According to PBEsol, a neutral missing gallium atom (v_Ga) (next to 2 As and 2 Bi) in monoclinic As1 Bi2 Ga3 (Cm) (vs. pure elements, 30 atoms/cell) has a defect formation enthalpy ΔHf of 1.60 eV.

At the revPBE level, the (010) facet of orthorhombic Hf1 O4 V1 (Cmmm) (film thickness 13.3 Å) (remark: doubtful) shows a DOS spin polarization near EF of 100 %.

At the rev-vdW-DF2 level, a nanosheet of α-germanium selenide (Pnma) (thickness of 3 layers) shows an ionization energy of 4.72 eV. Experimentally, GeSe (orthorhombic (GeS-type, Pnma)) has an ionisation energy of 5.47 eV (photoemission).

According to PBEsol, a (001)-oriented film of Ag1 Ca1 (slab thickness of about 14 Å) has a vacuum work function of 3.12 eV.

According to PBEsol, the (0001) facet of rhombohedral Sc₂O₃ (scandium oxide) (R-3c) (film thickness 9.6 Å) has an electron affinity χ of 3.91 eV.

According to PBE, the (11-20) facet of rhombohedral Co1 Pd1 (R-3m) (film thickness 8.0 Å) has a N(E) within ~0.2 eV of EF of 1.250 states/eV per atom, a DOS spin polarization near EF of -77.24 % and a largest local magnetic moment (spin contribution) of 2.108 μ_B.

At the PET-MAD-S 1.6+D3(BJ) (machine-learned potential) level, a sheet of InGaSe2 (R3m) (1 layer) shows a formation energy per atom of -0.59 eV atom⁻¹.

According to PBEsol, rhombohedral ZnGeAs₂ (zinc germanium arsenide) (R3m) has a unit cell dimension a of 4.013 Å, a cell parameter along the c axis of 19.43 Å, a density ρ of 5.291 g/cm³, an average distance from each atom to its closest neighbor of 2.416 Å and a shortest nearest-neighbor distance of 2.380 Å. In the lab, ZnGeAs2 (chalcopyrite, I-42d) shows a density of 5.32 g/cm³.